Within GAM, BaCa4Mg in P4/mmm is found to have a density of states within about 0.2 eV of the Fermi level of 1.194 states/eV per atom.

the lanthanum platinum nickel silicide LaPtNiSi in #160 was studied in PET-OMat-S (machine-learned potential) (remark: without LO-TO splitting), where its highest zone-center phonon equals 325 cm⁻¹.

the lanthanum copper silver germanide LaCuAgGe₂ in #119 was studied in PET-OMat-S (machine-learned potential), where its formation energy equals -0.5 eV per atom.

Hf2SSe2Te in P3m1 was studied in LDA (VWN), where its computed band gap equals 0.0 eV.

Within PET-OMat-S (machine-learned potential), Na₃Ca₃P₂Sb in #189 is found to have a formation energy of -0.8 eV per atom.

the mercury zinc telluride HgZn₅Te₆ in #21 was studied in LDA (remark: doubtful: it includes the strain energy of another functional's geometry), where its formation energy equals -0.3 eV per atom.

CoNiCuSn₂ intermetallic in #156 (+2% (112̄0) biaxial strain) was studied in optB86b-vdW, where its density of states within about 0.2 eV of the Fermi level equals 0.598 states/eV per atom, its energy relative to the unstrained cell equals 7.420 meV/atom and its mean in-plane stress, positive in tension equals 3.703 GPa.

Ba₂N₂I in #15 was studied in HSE06, where its computed band gap equals 0.0 eV.

Nb₂MoZn intermetallic in #123 was studied in M06-SX, where its density of states within about 0.2 eV of the Fermi level equals 0.242 states/eV per atom.

Ag2HgSnSe4 in I-42m was studied in HSE06, where its electron effective mass equals 0.05 electron masses.

Within r²SCAN, Ge₇Si in #215 is found to have a volume of 22 Å³ per atom.

KNa₂AsO₄ in #121 was studied in GGA-PBEsol, where its static dielectric constant equals 7.

the lithium sodium silver iodide LiNa₂AgI₄ in #121 was studied in evGW0@r2SCAN, where its computed band gap equals 5.4 eV.

the barium calcium silicide BaCaSi₄ in #119 was studied in r2SCAN+SOC, where its computed band gap equals 0.0 eV.

ZrNb₃C₂N₂ in #156 was studied in r2SCAN+SOC, where its density of states within about 0.2 eV of the Fermi level equals 0.583 states/eV per atom.

Pd2RhAl in P4/mmm was studied in HISS, where its computed band gap equals 0.0 eV.

Sn₃TeSe₈ in #166 was studied in rVV10, where its formation energy equals -0.2 eV per atom.

the rubidium cadmium indium fluoride RbCdInF₆ in #149 was studied in GGA-PBEsol, where its elastic constant C33 equals 24.20 GPa, its elastic constant C44 equals 11.06 GPa, its Poisson's ratio (Hill average) equals 0.327, its longitudinal speed of sound in a polycrystal equals 3.192 km/s, its transverse speed of sound in a polycrystal equals 1.619 km/s and its elastic Debye temperature equals 201.7 K.

Within HSE06, Mg2ZrRh4Ge in P4/mmm is found to have a volume of 15 Å³ per atom.

Within GGA-PBEsol, MgCdS2 in I-42d is found to have a long-wavelength refractive index (mean over directions) of 2.238 and a birefringence (extraordinary less ordinary index) of 0.002.

Within r²SCAN, the calcium titanium fluoride CaTiF₆ in #225 (+2% strain along the [110] axis, no transverse cell relaxation) (remark: without LO-TO splitting) is found to have a highest zone-center phonon of 641 cm⁻¹.

Within GGA-PBEsol, the gallium germanide Ga₃Ge in #225 is found to have a lowest optical phonon at the zone centre (negative if imaginary) of 92.65 cm⁻¹.

the copper manganese arsenide CuMnAs in #129 (biaxially strained by -3% in the (001) plane, cell otherwise fixed) was studied in HSE12 (remark: not the ground state; doubtful: it relaxed to a cell whose proportions differ from the given one's by over 8%), where its density of states within about 0.2 eV of the Fermi level equals 0.133 states/eV per atom, its spin polarisation near the Fermi level equals -5.55 %, its largest spin moment on one atom equals 4.540 μB, its energy relative to the unstrained cell equals 18.32 meV/atom and its mean in-plane stress, positive in tension equals -6.436 GPa. Measurements on CuMnAs (tetragonal Cu2Sb type, P4/nmm) find an ordered moment of 3.6 μB (film, for Mn, 300 K, neutron diffraction).

InAl₂GaBAs₅ in #8 (+1% (001) biaxial strain) was studied in revPBE0, where its computed band gap equals 2.1 eV.

Within GGA-PBEsol, the titanium zirconium vanadium nitride TiZrV₂N₄ in #156 is found to have a density of states within about 0.2 eV of the Fermi level of 0.539 states/eV per atom, a shear modulus (Hill average) of 69.09 GPa, a Young's modulus (Hill average) of 189.0 GPa, an elastic constant C11 of 317.1 GPa, an elastic constant C12 of 268.7 GPa and an elastic constant C13 of 110.8 GPa.

Zr₄S₅Se₃ in #6 was studied in r2SCAN+D3(BJ), where its density equals 4.414 g/cm³, its mean distance to the nearest neighbour equals 2.588 Å, its lattice constant a equals 6.428 Å, its lattice constant b equals 3.714 Å, its lattice constant c equals 12.01 Å and its β of the conventional cell equals 90.30 °.

the barium vanadium oxide BaV₂O₆ in #12 was studied in GGA-PBEsol, where its lowest optical phonon at the zone centre (negative if imaginary) equals 64.33 cm⁻¹.

Zn₆HgS₆Se in #160 was studied in HSE06, where its volume equals 21 Å³ per atom.

Within vdW-DF-cx, InCl₂Br in #8 is found to have a highest zone-centre vibration of the computed cell of 265.4 cm⁻¹.

Within HSE06, the yttrium aluminum oxide YAlO₃ in #167 is found to have a computed band gap of 6.8 eV.

HgCd₄STe₄ in #160 (fixed HgZn₄STe₄ cell) was studied in r²SCAN, where its mean distance to the nearest neighbour equals 2.607 Å and its mean distance from the Cd site to its first shell of neighbours equals 2.617 Å.

Within r2SCAN+D3(BJ), Cd₅S₃SeTe in #44 (remark: doubtful: it includes the strain energy of another functional's geometry) is found to have a formation energy of -0.7 eV per atom.